{"formula": "Cu2ZnSnS4", "sg": "Ama2", "lab value": "Cu2ZnSnS4 (I-4): volume 20.02 Å³/atom (293 K, diffraction)", "xc": "PET-OMat-S (machine-learned potential)", "volume [Å³/atom]": 20.5}
{"formula": "lithium oxide (Li2O)", "sg": "P4_2/mnm, tetragonal", "lab value": "Li2O (Fm-3m): density 2 g/cm³ (293 K)", "xc": "r2SCAN", "lattice constant a [Å]": 4.277, "lattice constant c [Å]": 3.070, "density [g/cm³]": 1.767, "mean distance to the nearest neighbour [Å]": 1.889}
{"formula": "rock-salt zinc telluride", "sg": "Fm-3m, cubic", "lab value": "ZnTe (F-43m): density 5.64 g/cm³ (300 K)", "xc": "r2SCAN", "density [g/cm³]": 6.821, "mean distance to the nearest neighbour [Å]": 2.864, "lattice constant a [Å]": 5.728, "mean distance from the Zn site to its 6 nearest neighbours [Å]": 2.864}
{"formula": "LiBaSi", "sg": "P6_3/mmc, hexagonal", "xc": "rMS-RPBEl", "volume [Å³/atom]": 29.4}
{"formula": "ordered SrMgSi0.5Ge0.5", "sg": "Pmc2_1, orthorhombic", "xc": "r2SCAN", "remark": "doubtful: the gap is so narrow that the bands may be inverted", "electron effective mass [m_e]": 0.31}
{"formula": "Cu2In2S3Te", "sg": "C2", "xc": "PBEsol", "formation energy [eV/atom]": -0.43}
{"formula": "SrPdFeAl5", "sg": "Imm2", "xc": "PET-OMat-S (machine-learned potential)", "lowest optical phonon at the zone centre (negative if imaginary) [cm⁻¹]": 68.55}
{"formula": "Li2AlBSe4", "sg": "I-4", "xc": "OFR2", "volume [Å³/atom]": 20.2}
{"formula": "In3Al2B3P8", "sg": "P222", "case": "+1% biaxial strain in the (010) plane", "xc": "PBEsol", "volume [Å³/atom]": 18.5}
{"formula": "NaGaGeSe4", "sg": "I-4", "case": "on the lattice of AgGaGeSe4", "xc": "GAM", "calculated band gap [eV]": 1.77}
{"formula": "Be3Mn4S6Se", "sg": "R3m, rhombohedral", "xc": "PET-OMat-S (machine-learned potential)", "bulk modulus [GPa]": 54}
{"formula": "PbNiBiF", "sg": "P4/nmm", "case": "+1.5% uniaxial strain along [001]", "xc": "OFR2", "reflectance at 589 nm [%]": 48.82, "refractive index at 589 nm": 2.923, "extinction coefficient at 589 nm": 2.730, "refractive index at 193 nm": 1.101, "extinction coefficient at 193 nm": 1.844}
{"formula": "SnPd5As2", "sg": "Immm, orthorhombic", "case": "lattice fixed to that of Ni5SnAs2", "xc": "optB86b-vdW", "density of states within about 0.2 eV of the Fermi level [states/eV per atom]": 0.387}
{"formula": "Zr4C3P", "sg": "R-3m, rhombohedral", "xc": "HSE06", "remark": "without LO-TO splitting", "highest zone-center phonon [cm-1]": 633}
{"formula": "Hf2N2Se", "sg": "P6_3/mmc, hexagonal", "case": "+1.6% (0001) biaxial strain", "xc": "r2SCAN", "electron effective mass [m_e]": 0.44}
{"formula": "Bi4Sc2Ba3", "sg": "C2/m, monoclinic", "xc": "WC", "remark": "doubtful: it includes the strain energy of another functional's geometry", "formation energy [eV/atom]": -0.87}
{"formula": "ordered In0.75Al0.25P0.5As0.5", "sg": "P3m1, trigonal", "xc": "HSE06", "volume [Å³/atom]": 25.6}
{"formula": "Sb2AsO2", "sg": "C2/m, monoclinic", "xc": "r²SCAN+D3(BJ)", "mean distance from the O site to its first shell of neighbours [Å]": 2.138}
{"formula": "Sn2HgBeAs4", "sg": "I-4, tetragonal", "xc": "PET-MAD-S 1.6 (machine-learned potential)", "bulk modulus [GPa]": 60}
{"formula": "HgSnSeTe", "sg": "P63mc", "xc": "TASK", "onset of strong absorption (10 per μm) [eV]": 1.944, "reflectance at 589 nm [%]": 34.22, "refractive index at 589 nm": 3.655, "extinction coefficient at 589 nm": 0.747, "refractive index at 193 nm": 1.651, "extinction coefficient at 193 nm": 1.564}
{"formula": "GaMgSiN3", "sg": "Cc, monoclinic", "case": "+2% biaxial strain in (001), no Poisson relaxation", "xc": "optB88-vdW", "calculated band gap [eV]": 3.35}
{"formula": "Pt3PdSi4", "sg": "P-1, triclinic", "case": "-4.5% [100] uniaxial strain", "xc": "HSE06", "volume [Å³/atom]": 14.6}
{"formula": "CuCo4Ti5", "sg": "P4/mmm, tetragonal", "xc": "PBEsol+DMFT", "largest lasting moment of a d shell in the paramagnet [μB]": 0.406, "largest instantaneous moment of a d shell [μB]": 1.661, "mass enhancement of the quasiparticles": 1.484}
{"formula": "ordered Zn0.5Cd0.5InF3", "sg": "P4/mmm, tetragonal", "case": "at 3 GPa", "xc": "HSE06", "calculated band gap [eV]": 3.74}